DFT results

| crystal | space group | system | observed | method | remark | result |
|---|---|---|---|---|---|---|
| trigonal NbWTiO9 | P3m1 | - | - | DFT-PBEsol | doubtful: the cell isn't fully relaxed | magnetic moment 0.03 μB per atom |
| cubic MgTiCuZn | F-43m | at 5 GPa | - | DFT-PBEsol | - | lowest zone-centre optic mode frequency (negative when imaginary) 141.1 cm⁻¹ |
| rhombohedral BaMg8As6 | R-3 | - | - | DFT-PBEsol | - | D_calc 3.757 g/cm^3; mean nearest-neighbour distance 2.670 Å; lattice constant a 7.502 Å; lattice parameter c 21.26 Å; mean first-shell distance ⟨R⟩ for the Mg site 2.993 Å |
| monoclinic Cd2Zn3Se3TeS | Cm | - | - | PET-OMat-S (machine-learned potential) | - | B0 48 GPa |
| trigonal SiO2 | P-3m1 | - | SiO2 (P42/mnm): optical gap 8.75 eV (single crystal, 290 K, optical absorption threshold) | HSE06+D3(BJ) | - | computed lowest direct band-gap energy E_dir 8.906 eV |
| trigonal CdBeSSe | P3m1 | - | - | PET-MAD-S 1.6 (machine-learned potential) | - | elastic constant C44 19.87 GPa; ν (Hill average) 0.321; isotropic aggregate VP 4.639 km/s; transverse sound velocity vt of the polycrystalline aggregate 2.380 km/s; ΘD (elastic) 287.1 K |
| orthorhombic Li2CdSiSe2Te2 | Fmm2 | - | - | BLYP | - | E_f -0.76 eV per atom |
| Ag4InBi3Sb4 | Pm | - | - | PET-OMat-S (machine-learned potential) | - | volume per atom 25.9 A^3/atom |
| tetragonal Li2CoSnS4 | I-42m | - | - | DFT-r2SCAN | - | magnetic moment 0.38 μB per atom |
| orthorhombic HfTaTi2N4 | Pmm2 | - | - | DFT-r2SCAN | - | dimensionless electron–phonon coupling λel-ph 0.576; 300 K electron mean free path 4.303 nm |
| tetragonal Cu2CrS4 | I-42m | - | - | vdW-DF-cx | - | computed energy band gap 0.25 eV |
| orthorhombic AlBNP | Pmc21 | +3% biaxial strain in the (100) plane | - | SCAN | - | computed lowest direct band-gap energy E_dir 1.243 eV |
| Zn4S2SeTe | Pm | -0.8% uniaxial strain along [100] | - | r2SCAN+D3(BJ) | - | computed energy band gap 1.50 eV |
| β-ZrMo2O8 | - | -2.4% uniaxial strain along [010] | - | DFT-r2SCAN | - | static dielectric constant 13.8 |
| tetragonal ZrAu4 | I4/m | - | - | DFT-PBEsol | - | B0 172 GPa |
| rhombohedral HgCd3ZnTe5 | R3m | - | - | DFT-PBEsol | - | GH 15.26 GPa; VRH-averaged elastic modulus E 40.91 GPa; elastic constant C11 65.89 GPa; elastic constant C12 31.71 GPa; elastic constant C13 28.83 GPa |
| orthorhombic MnCd3O4 | Pmmm | - | - | HSEsol | not the ground state | magnetic moment 0.62 μB per atom |
| Ti3CuRh2 | P4/mmm | - | - | DFT-PBEsol | - | E_f -0.53 eV per atom |
| monoclinic Mg4NiRh | P2/m | - | - | r2SCAN+rVV10 | - | volume per atom 16.6 A^3/atom |
| GeSn8C | R3m | - | - | DFT-PBEsol | - | volume per atom 29.7 A^3/atom |
| CuHg2GaTe4 | Cm | - | - | DFT-PBEsol | - | lowest zone-centre optic mode frequency (negative when imaginary) 18.93 cm⁻¹ |
| trigonal Ca2MgO3 | P-3m1 | - | - | PBEsol+SOC | - | hole conductivity effective mass (directional harmonic mean) 0.881 mₑ |
| monoclinic Cd3HgZn2Te6 | Cm | +3% biaxial strain in the (100) plane, other dimensions held | - | DFT-r2SCAN | - | lowest zone-centre optic mode frequency (negative when imaginary) 26.94 cm⁻¹ |
| tetragonal SrAgO2 | P4/mmm | +1.6% uniaxial strain along [001] | - | HISS | - | volume per atom 14.8 A^3/atom |
| monoclinic LaNi3ZnAl | P2/m | - | - | DFT-HSE06 | - | E_f -0.42 eV per atom |
| rhombohedral LuZnPO | R-3m | -1.6% uniaxial strain along [1-100] | - | DFT-PBEsol | - | lowest zone-centre optic mode frequency (negative when imaginary) 80.43 cm⁻¹ |
| Sc2InAlN4 | Pm | -1% uniaxial strain along [010] | - | DFT-r2SCAN | - | d_max from N to its first coordination shell 2.207 Å; average lateral strain 0.387 % |
| rhombohedral CsLi2BiBr6 | R-3 | +1% biaxial strain in the (10-10) plane | - | DFT-PBEsol | without LO-TO splitting | highest phonon wavenumber at q = 0 (without LO–TO splitting) 253 cm⁻¹ |
| orthorhombic Nb2PdSi2 | Immm | - | - | r2SCAN-L | - | density of electronic states g(E) within roughly 0.2 eV on either side of the Fermi level 0.339 states/eV per atom |
| hexagonal SrAuAs | P-6m2 | - | - | DFT-PBEsol | - | density of electronic states g(E) within roughly 0.2 eV on either side of the Fermi level 0.252 states/eV per atom; mean Fermi velocity ⟨vF⟩ 3.886 10⁵ m/s |
| tetragonal Fr2MnI4Cl2 | I4/mmm | - | - | DFT-HSE06 | doubtful: the cell and its end members may not have kept one structure | mixing enthalpy with respect to Fm-3m Fr2MnCl6 and Fm-3m Fr2MnI6 7.794 meV per atom |
| NaAlPb2O6 | R3 | - | - | DFT-HSE06 | - | E_f -1.47 eV per atom |